First-principles data

formula, symmetry, system, functional, remark, result, measured
LaNi2Ge2, I4/mmm, -, MACE-MPA-0 (machine-learned potential), -, E_f -0.7 eV per atom, -
GaAlBN3, P3m1, -, PBEsol, -, E_f -0.8 eV per atom, -
In₃GaO₆, No. 146, +1.5% biaxial strain in the (0001) plane, RPBE, -, effective mass of electrons 0.16 m_e, -
β′-AgZn, Pm-3m, -, r2SCAN, -, average DOS within approximately ±0.2 eV of the Fermi level 0.230 states/eV per atom; mean Fermi speed 14.76 10⁵ m/s, -
SnGe3Si12, R3m, +1.5% biaxial strain in the (0001) plane, r2SCAN, -, cell parameter a 3.980 angstrom; c 76.59 angstrom; theoretical density 3.193 g/cc; average nearest-neighbor distance 2.388 angstrom; shortest Ge nearest-neighbour distance 2.408 angstrom; longest center-to-vertex distance in the Ge coordination polyhedron 2.428 angstrom, -
NbMoSSe₃, No. 156, -, PBE+D3(BJ), -, average volume per atom 20 A^3/atom, -
ZrO₂ (zirconium dioxide), No. 29, -, optB88-vdW, -, average volume per atom 12 A^3/atom, volume 11.28 Å³/atom (diffraction)
LaIn₃, No. 221, -, PBE, -, average DOS within approximately ±0.2 eV of the Fermi level 0.508 states/eV per atom; Voigt–Reuss–Hill shear modulus 27.12 GPa; Hill-averaged Young's modulus 68.79 GPa; C11 82.68 GPa; C12 32.89 GPa; C44 28.71 GPa, -
2H ε-gallium selenide, -, -, MACE-MPA-0+D3(BJ) (machine-learned potential), -, E_f -0.6 eV per atom, "formation enthalpy -159 kJ/mol, or -0.824 eV/atom (298 K)"
CsAuSe, No. 63, "+3.6% uniaxial strain along [100], other dimensions held", PBE, -, E_strained − E_unstrained 3.850 meV per atom; uniaxial stress (tension positive) 0.834 GPa, -
SnGe₂S₃, No. 156, -, SevenNet-l3i5 (machine-learned potential), doubtful: it relaxed to a cell whose proportions differ from the given one's by over 8%; without LO-TO splitting, highest phonon wavenumber at q = 0 (without LO–TO splitting) 281 1/cm, -
CSi3, P-4m2, -, r2SCAN, -, density of states at the Fermi energy 0.072 states/eV per atom, -
Ac₂ZnSn, No. 225, -, MACE-MPA-0 (machine-learned potential), -, "longitudinal wave velocity of the polycrystalline aggregate 2.545 km/s; speed of sound (shear waves, polycrystal) 1.216 km/s; θ_D^el 127.5 K", -
Rb5Cl3Br2, Immm, -0.5% biaxial strain in the (001) plane, MACE-MPA-0 (machine-learned potential), -, average volume per atom 39 A^3/atom, -
Ga₅PAs₄, No. 160, -, PBE, -, theoretical density 4.876 g/cc; average nearest-neighbor distance 2.454 angstrom; cell parameter a 4.030 angstrom; c 49.35 angstrom; average distance from the Ga site to its 4 nearest neighbors 2.468 angstrom, -
AlGa₃O₆, No. 146, -, PBE, -, theoretical density 5.656 g/cc; average nearest-neighbor distance 1.927 angstrom; cell parameter a 5.001 angstrom; c 13.51 angstrom; average distance from the Ga site to its 6 nearest neighbors 2.030 angstrom, -
YReIr₂Si₂, No. 65, -, WC, doubtful, average DOS within approximately ±0.2 eV of the Fermi level 0.751 states/eV per atom, -
BaZnF₂Cl₂, No. 166, -, SevenNet-l3i5 (machine-learned potential), -, average volume per atom 25 A^3/atom, -
AgCu₄As₃S₄, No. 6, -, PET-OMAD-S (machine-learned potential), -, Voigt–Reuss–Hill shear modulus 18.76 GPa; Hill-averaged Young's modulus 51.57 GPa, -
CuZn₂O₃, No. 146, at 5 GPa, PBEsol, -, average volume per atom 11 A^3/atom, -
monoclinic cobalt diantimonide, No. 14, -, PBEsol, -, average volume per atom 20 A^3/atom, -
GeCSi₆, No. 8, -2.4% biaxial strain in the (100) plane, r2SCAN, -, average volume per atom 17 A^3/atom, -
GaInAsBi, P3m1, -, LDA, -, theoretical density 6.707 g/cc; average nearest-neighbor distance 2.554 angstrom; cell parameter a 4.334 angstrom; c 7.130 angstrom; average distance from the Bi site to its 4 nearest neighbors 2.730 angstrom, -
Ga₃SbAs₂, No. 156, -, PBE, -, average volume per atom 26 A^3/atom, -
MgNd₂Cu₂, No. 127, -0.8% biaxial strain in the (001) plane, PBEsol, doubtful, average DOS within approximately ±0.2 eV of the Fermi level 3.936 states/eV per atom; E_strained − E_unstrained 25.71 meV per atom, -
YSc₂N₃, No. 164, -0.5% biaxial strain in the (0001) plane, PBEsol, -, lattice strain perpendicular to the (0001) planes 0.240 %, -
TiCoAgAl, P4mm, -, vdW-DF-cx, -, magnetic moment 0.0 μ_B/atom, -
wurtzite AlN, P63mc, -, WC, -, calculated electronic band gap 4.3 eV, "band gap 6.2 eV (wurtzite, 300 K, direct)"
Cd₂Zn, No. 139, -, PBE, without LO-TO splitting, highest phonon wavenumber at q = 0 (without LO–TO splitting) 166 1/cm, -
BaSnS₂, No. 14, -, HSE06@PBE, -, calculated E_g^dir 2.406 eV, band gap 2.4 eV (monoclinic)
NbSeTe, No. 186, -, PBE+D3(BJ), without LO-TO splitting, highest phonon wavenumber at q = 0 (without LO–TO splitting) 282 1/cm, -
GaScO3, R-3c, -, r2SCAN, -, average volume per atom 12 A^3/atom, -